First-principles data

Cd3Zn2Se4Te in R3m / PET-OMAD-S+D3(BJ) (machine-learned potential) (remark: without LO-TO splitting) / highest Γ-point phonon frequency 226 cm-1
Mg2Cd3ZnO6 in P2/m, -1% uniaxial strain along [010] / DFT (PBEsol) (remark: doubtful: the gap is so narrow that the bands may be inverted) / electron band mass 0.18 m₀
Pd₃In₂ in P-3m1 / DFT (LDA) / theoretical energy gap 0.0 eV
YScTe in P4/nmm / PET-MAD-S 1.6 (machine-learned potential) / B0 68 GPa
Ce2Au2O2TeS in Imma / MACE-MPA-0 (machine-learned potential) / enthalpy of formation -1.9 eV per atom
LaSO in Cmce / mBEEF / V/N 20 Å³/atom; vs measured: volume 19.43 Å³/atom (diffraction)
YAsS in Pnma / DFT (PBEsol) / enthalpy of formation -1.7 eV per atom
Cd₃Cu₃TeS₃Se₂ in Cm / DFT (r2SCAN) / DOS within ~0.4 eV of EF 0.515 states/eV per atom
ordered Cd₀.₅Hg₀.₅Te₀.₇₅S₀.₂₅ in P1, -1% [001] uniaxial strain / PET-OMAD-S (machine-learned potential) / V/N 32 Å³/atom
Ge5Se6 in R-3m / DFT (LDA) (remark: doubtful: it includes the strain energy of another functional's geometry) / enthalpy of formation -0.3 eV per atom
Al₄CO₄ in Cmc2₁ / HSE06+BSE / 50th-percentile optical transition energy 8.637 eV
HfN in P6₃/mmc / DFT (LDA) (remark: doubtful) / mean carrier speed at the Fermi energy 4.980 10⁵ m/s